DFT results

r2SCAN+U gives Sr8CoMn7Se8O48 (P312) a volume of 13 Å³ per atom. r2SCAN gives ordered MgIn0.25Ga1.75Te4 (P1, #1) a volume of 33 Å³ per atom. r2SCAN gives Zr4C2O (C2/m, #12) a volume of 15 Å³ per atom. r2SCAN predicts that Mg31Zn8RuO40 (magnesium zinc ruthenium oxide) (P4/mmm, #123) has a volume of 9 Å³ per atom. r2SCAN gives VAg2CsSe3S (P1, #1) a volume of 33 Å³ per atom. r2SCAN+rVV10 gives half-Heusler ZrNiSn (F-43m) a volume of 19 Å³ per atom. Experimentally, it has a volume of 19.04 Å³/atom (diffraction). HSE06 gives TaHfZn7O4N5 (Cc, #9) a volume of 13 Å³ per atom. r2SCAN+U+rVV10 gives MoSiO2(PO4) (C2/c) a volume of 12 Å³ per atom. r2SCAN predicts that Y5Ru2Sb (I4/mcm) has a volume of 25 Å³ per atom. r2SCAN+rVV10 gives Cu2Bi3I2 (R-3m) a volume of 31 Å³ per atom. r2SCAN gives Ca2SrB12O21 (Pm, #6) a volume of 8 Å³ per atom. r2SCAN+rVV10 predicts that Tb5Ag2Sb (terbium silver antimonide) (Fmmm, #69) has a volume of 26 Å³ per atom. r2SCAN+U predicts that Mn3Nb8O16 (manganese niobium oxide) (Pmna, #53) has a volume of 12 Å³ per atom. r2SCAN+rVV10 predicts that Li3NbSe4 (lithium niobium selenide) (Pna2_1, #33) has a volume of 24 Å³ per atom. r2SCAN gives Ru3GaGe2 (ruthenium gallium germanide) (Cmmm, #65) a volume of 14 Å³ per atom. r2SCAN+U gives AlVO4 (Cmcm) a volume of 11 Å³ per atom. HSE06 gives Si12B4C15 (I-43m, #217) a volume of 10 Å³ per atom. r2SCAN+rVV10 predicts that wurtzite-stannite SnHgAg2S4 has a volume of 24 Å³ per atom. r2SCAN predicts that La3Y2Hf5N10 (lanthanum yttrium hafnium nitride) (C2/m, #12) has a volume of 14 Å³ per atom. r2SCANh predicts that half-Heusler PtHfGe (F-43m, #216) has a volume of 19 Å³ per atom. r2SCAN predicts that Y2PdGe6 (yttrium palladium germanide) (C2/m, #12) has a volume of 20 Å³ per atom. r2SCAN gives MnNiAl2 (P4/mmm) a volume of 13 Å³ per atom. r2SCAN gives intermetallic Pt2FeIn (P4/mmm, #123) a volume of 16 Å³ per atom. optB86b-vdW predicts that CuTiSe2 (copper titanium selenide) (Pm, #6) has a volume of 19 Å³ per atom. r2SCAN+rVV10 gives Ba2HfSe4 (barium hafnium selenide) (Cmce, #64) a volume of 31 Å³ per atom. r2SCAN gives Nb11TaSi11B (Cm, #8) a volume of 15 Å³ per atom. r2SCAN predicts that ScHf2N3 (scandium hafnium nitride) (P-3m1, #164) has a volume of 12 Å³ per atom. r2SCAN predicts that NiPt2Si3 (nickel platinum silicide) (Pnma, #62) has a volume of 14 Å³ per atom. r2SCAN+rVV10 predicts that In2Cd2Cu2TlLiS8 (Pmm2, #25) has a volume of 23 Å³ per atom. r2SCAN+rVV10 predicts that La2NiCl4 (lanthanum nickel chloride) (I4/m, #87) (ISPIN = 1) has a volume of 27 Å³ per atom. r2SCAN+rVV10 predicts that PbMg6Se8 (lead magnesium selenide) (Fm-3m, #225) has a volume of 22 Å³ per atom. r2SCAN predicts that BaPtO2 (barium platinum oxide) (Pnma, #62) has a volume of 19 Å³ per atom.